{"compound": "Ca2HfRuO6", "space_group": "C2/m", "method": "PBE", "enthalpy of formation [eV atom⁻¹]": -2.53}
{"compound": "V3Co2NiSi3", "space_group": "P3m1, No. 156", "system": "+1.6% strain applied along the [1-100] axis", "method": "LDA", "electronic DOS in a window of about ±0.2 eV centered on the Fermi energy [states/eV per atom]": 0.582, "maximum local spin moment [μ_B]": 0.000}
{"compound": "GeTe2O6", "space_group": "P2_1/c, No. 14", "method": "PBEsol", "theoretical band-gap energy [eV]": 3.84}
{"compound": "Na2Be3S4", "space_group": "P-6m2, No. 187", "method": "PET-OMat-S (machine-learned potential)", "incompressibility [GPa]": 37}
{"compound": "PtNi3Ti2Si2", "space_group": "Pm, No. 6", "method": "PBE", "a-axis length [Å]": 4.750, "cell length b [Å]": 4.056, "c [Å]": 5.506, "density [g/cm³]": 8.233, "nearest-neighbor distance averaged over all atoms [Å]": 2.446, "β (conventional cell) [deg]": 96.03}
{"compound": "InGaS3", "space_group": "R-3, No. 148", "method": "HSE06@PBE", "theoretical band-gap energy [eV]": 1.09, "expt.": "InGaS3 (P61): band gap = 2.73 eV (imaging spectroscopic ellipsometry)"}
{"compound": "ZrNbFe4", "space_group": "F-43m, No. 216", "method": "LAK", "net magnetic moment μ [μB/atom]": 1.30}
{"compound": "VSe2", "system": "sheet", "method": "r²SCAN", "work function [eV]": 5.35}